compound & symmetry & system & theory & result & experiment \\
\hline
IrHo & No. 221 & - & vdW-DF2 & lattice constant a 3.500 Å & a = 3.383 Å (CsCl type) \\
KV$_2$O$_{13}$I$_3$ & No. 46 & based on the r2SCAN crystal structure & DD-RSH-CAM with spin-orbit coupling & theoretical least direct gap 3.98 eV & - \\
Mn4Nb2O9 & P-3c1 & - & DFT (LDA) & theoretical band gap 0.8 eV & - \\
TlSe-type thallium indium ditelluride & - & - & optB86b-vdW & lattice constant a 8.505 Å; lattice constant c 7.230 Å & a = 8.494 Å \\
AlAs (aluminum arsenide) & - & based on the r2SCAN crystal structure & DD-RSH-CAM with spin-orbit coupling & theoretical band gap 2.1 eV & band gap = 2.2 eV (0 K) \\
rutile chromium dioxide & No. 136 & - & SCAN & longitudinal speed of sound 9.17 km/s; transverse speed of sound 4.94 km/s; Debye temperature 762 K & - \\
alpha-dibismuth trimolybdenum dodecaoxide & - & - & DFT (LDA) & lattice constant a 7.618 Å; lattice constant b 11.126 Å; lattice constant c 11.775 Å; cell angle β 115.50 degrees & - \\
covellite copper monosulfide & - & - & MACE-MPA-0 (a learned potential that was trained on PBE), at its own relaxed structure and not DFT's & volume 17 Å³ per atom & volume = 16.97 Å³/atom (diffraction) \\